HfTi3CP3 (space group R3m); DFT-PBE; a: 3.423 Å; c: 34.83 Å; theoretical density: 6.019 g/cm^3; average distance from each atom to its closest neighbor: 2.406 Å; minimum distance from P to its nearest neighbors: 2.445 Å; longest P–X distance (X = first-shell neighbor): 2.584 Å
Hf2CO (space group R-3m); DFT-PBEsol; a: 3.234 Å; c: 15.91 Å; theoretical density: 13.31 g/cm^3; average distance from each atom to its closest neighbor: 2.261 Å
ordered InP0.875As0.125 (space group Cm), (010)-plane biaxial strain: -3%; DFT-r2SCAN; a: 14.09 Å; b: 8.579 Å; c: 7.044 Å; theoretical density: 5.008 g/cm^3; average distance from each atom to its closest neighbor: 2.518 Å; minimum distance from P to its nearest neighbors: 2.510 Å
cotunnite (lead(II) chloride) (space group Pnma), (010)-plane biaxial strain: +1.5%; DFT-r2SCAN; a: 7.774 Å; b: 4.487 Å; c: 9.301 Å; theoretical density: 5.693 g/cm^3; average distance from each atom to its closest neighbor: 2.852 Å; minimum distance from Cl to its nearest neighbors: 2.832 Å; vs expt.: PbCl2 (Pnma): a = 7.608, b = 4.525, c = 9.03 Å (on the paper's own axes); unstrained PbCl2 (cotunnite, Pnma): density 5.8 g/cm³
Hf2ZrCN2 (space group P-3m1), +1% uniaxial strain along [0001]; DFT-PBEsol; a: 3.211 Å; c: 7.963 Å; theoretical density: 11.40 g/cm^3; average distance from each atom to its closest neighbor: 2.277 Å; minimum distance from N to its nearest neighbors: 2.279 Å; longest N–X distance (X = first-shell neighbor): 2.289 Å
ordered Sb2Te1.5Se1.5 (space group Cm), (001)-plane biaxial strain: -2.25%; DFT (LDA); a: 18.98 Å; b: 4.036 Å; c: 7.257 Å; theoretical density: 6.658 g/cm^3; average distance from each atom to its closest neighbor: 2.870 Å; minimum distance from Te to its nearest neighbors: 2.947 Å
PtIn2 (space group Fm-3m); DFT-PBE; a: 6.460 Å; theoretical density: 10.46 g/cm^3; average distance from each atom to its closest neighbor: 2.797 Å; vs expt.: a = 6.366 Å (cubic), density 10.94 g/cm³ (damiaoite)
ordered Mg0.125Zn0.875O (space group Pm); DFT-PBE; a: 7.766 Å; b: 3.293 Å; c: 7.766 Å; theoretical density: 5.115 g/cm^3; average distance from each atom to its closest neighbor: 1.998 Å; β angle of the conventional unit cell: 94.19 deg
copper(II) oxide (CuO) (space group P42/mmc), at 8 GPa; DFT-PBE; a: 2.885 Å; c: 5.165 Å; theoretical density: 6.144 g/cm^3; average distance from each atom to its closest neighbor: 1.936 Å; minimum distance from O to its nearest neighbors: 1.936 Å; longest O–X distance (X = first-shell neighbor): 1.936 Å; vs expt.: CuO (tenorite, C2/c) at ambient pressure: density 6.4 g/cm³
MnPt5Ni6 (space group P4/mmm), -2% biaxial strain in the (001) plane; DFT-r2SCAN; a: 2.662 Å; c: 21.75 Å; theoretical density: 14.89 g/cm^3; average distance from each atom to its closest neighbor: 2.603 Å; minimum distance from Pt to its nearest neighbors: 2.615 Å; longest Pt–X distance (X = first-shell neighbor): 2.662 Å
Pt3AlAgO8 (space group R3m), (0001)-plane biaxial strain: +2%; DFT-PBEsol; a: 6.228 Å; c: 13.85 Å; theoretical density: 9.082 g/cm^3; average distance from each atom to its closest neighbor: 2.011 Å; minimum distance from Al to its nearest neighbors: 1.964 Å; longest Al–X distance (X = first-shell neighbor): 2.165 Å
Sn2Cu3Ag3 (space group Amm2), (010)-plane biaxial strain: +1%; DFT-PBE; a: 4.574 Å; b: 5.816 Å; c: 10.43 Å; theoretical density: 8.997 g/cm^3; average distance from each atom to its closest neighbor: 2.763 Å; minimum distance from Cu to its nearest neighbors: 2.640 Å
orthorhombic zinc germanium nitride, (100)-plane biaxial strain: -1.5%; DFT-PBE; a: 5.573 Å; b: 6.402 Å; c: 5.175 Å; theoretical density: 5.972 g/cm^3; average distance from each atom to its closest neighbor: 1.913 Å; minimum distance from N to its nearest neighbors: 1.871 Å; vs expt.: ZnGeN2 (ordered orthorhombic, wurtzite-derived, Pna21): a = 6.44, b = 5.467, c = 5.191 Å (Pna21 setting, x-ray diffraction, on the paper's own axes)
Mo2HfN3 (space group C2/m), +1.6% uniaxial deformation along [010]; DFT-r2SCAN; a: 12.42 Å; b: 3.003 Å; c: 7.607 Å; theoretical density: 10.67 g/cm^3; average distance from each atom to its closest neighbor: 2.189 Å; minimum distance from Hf to its nearest neighbors: 2.185 Å
Pb3S2Se (space group Cm); DFT-PBE; a: 6.087 Å; b: 18.24 Å; c: 4.299 Å; theoretical density: 7.513 g/cm^3; average distance from each atom to its closest neighbor: 2.988 Å
NbTaLi2O6 (space group R3), -0.8% uniaxial deformation along [0001]; DFT-PBE; a: 5.200 Å; c: 13.85 Å; theoretical density: 5.896 g/cm^3; average distance from each atom to its closest neighbor: 1.941 Å; minimum distance from Ta to its nearest neighbors: 1.914 Å; longest Ta–X distance (X = first-shell neighbor): 2.108 Å